Simulation summary

Ga2Al2SiCO2 (space group P3m1), 2 + 2 superlattice / DFT (PBEsol) / formation energy per atom: -0.62 eV/atom
InGaAlAs3 (space group Pm), 1 + 1 superlattice / DFT (PBEsol) / volumetric mass density: 4.911 g/cm3 / ⟨dNN⟩: 2.488 Å / lattice constant a: 7.129 Å / b-axis length: 4.112 Å / unit-cell parameter c: 10.06 Å / angle β between the conventional lattice vectors a and c: 90.11 degrees
Hf2N (space group P42/mnm) / r2SCAN+rVV10 / calculated band-gap energy: 0.00 eV
Bi2SeTe2, sheet, two layers, parallel, Te over Te / PBE+D3(BJ) / calculated band-gap energy: 0.56 eV
KAlF4 (space group I-4m2) / PET-MAD-S 1.6 (machine-learned potential) / atomic volume: 15.3 Å³/atom; vs expt.: KAlF4 (P4/mbm): volume 13.06 Å³/atom (diffraction)
CsRbSnCl6 (space group F-43m), 1 + 1 superlattice / DFT (LDA) (remark: doubtful: it includes the strain energy of another functional's geometry) / formation energy per atom: -1.71 eV/atom
AgAuCuIn (space group Pmm2), 1 + 1 superlattice / MS2 / N(E) within ~0.4 eV of EF: 0.284 states/eV per atom
LaCeCl6 (space group P-6) / DFT (PBEsol) / largest atomic spin magnetic moment: 0.946 μB
Hf4Pt2AlGa (space group Pmmm), 1 + 1 superlattice / DFT (r2SCAN) / volumetric mass density: 13.88 g/cm3 / ⟨dNN⟩: 2.880 Å / lattice constant a: 3.140 Å / b-axis length: 3.920 Å / unit-cell parameter c: 11.68 Å / average distance between Ga and its 12 nearest neighbours: 2.954 Å
SnGeTe2 (space group Cm) / PET-MAD-S 1.6 (machine-learned potential) / formation energy per atom: -0.15 eV/atom
SnPbSSe (space group Pm), 2 + 2 superlattice / HSE06@PBE / calculated band-gap energy: 0.17 eV
ZrSnSe2S2 (space group P2/m), 2 + 2 superlattice / DFT (LDA) / formation energy per atom: -0.99 eV/atom